PBEsol gives orthorhombic Ir2Ni (Cmmm) a V/N of 13.0 A^3/atom. OFR2 predicts that tetragonal LaPd6As (P4/mmm) has a V/N of 16.5 A^3/atom. PBEsol gives rhombohedral Cd4HgSe2Te3 (R3m) (pressure: 4 GPa) a V/N of 29.6 A^3/atom. HSE06 predicts that monoclinic HfNbCoSi2 (C2/m) has a V/N of 14.6 A^3/atom. PET-MAD-S 1.6 (machine-learned potential) predicts that monoclinic HfSn2TiS8 (C2/m) (ε_biax = +3.6% in the (001) plane) has a V/N of 24.0 A^3/atom. In the lab, C5H3I2N (Fmm2) shows a volume of 16.30 Å³/atom (148 K, diffraction). PET-MAD-S 1.6+D3(BJ) (machine-learned potential) predicts that orthorhombic C5H3I2N (Fmm2) has a V/N of 15.9 A^3/atom. r²SCAN+D3(BJ) gives hexagonal TaMo3Se8 (P-6m2) (ε_biax = -1.6% in the (0001) plane) a V/N of 20.3 A^3/atom. SevenNet-l3i5 (machine-learned potential) gives tetragonal CoPtAg2Al4 (P4mm) a V/N of 14.9 A^3/atom. PET-OMAD-S (machine-learned potential) predicts that In3Al5P6As2 (R3m) has a V/N of 22.8 A^3/atom. As measured, NaZnSb (P4/nmm) has a volume of 24.61 Å³/atom (diffraction). LDA gives tetragonal NaZnSb (P4/nmm) a V/N of 22.5 A^3/atom. optB88-vdW gives tetragonal VCoGe2 (P4/nmm) (ε_biax = +1% in the (001) plane) a V/N of 14.2 A^3/atom. r²SCAN gives monoclinic Nb2WRu4Co (C2/m) a V/N of 14.5 A^3/atom. PBEsol predicts that orthorhombic Sc2MnNi3 (Cmmm) has a V/N of 13.9 A^3/atom. LDA gives trigonal Ti4S2Se5Te (P3m1) a V/N of 19.7 A^3/atom. CHGNet 0.3.0 (machine-learned potential) gives orthorhombic Ti2Ru7 (Fmmm) a V/N of 14.9 A^3/atom. Measurements on C16H6N4O4 (P21) at ambient pressure find a volume of 10.83 Å³/atom (100 K, diffraction). rVV10 predicts that monoclinic C16H6N4O4 (P2_1) (pressure: 3 GPa) has a V/N of 9.4 A^3/atom.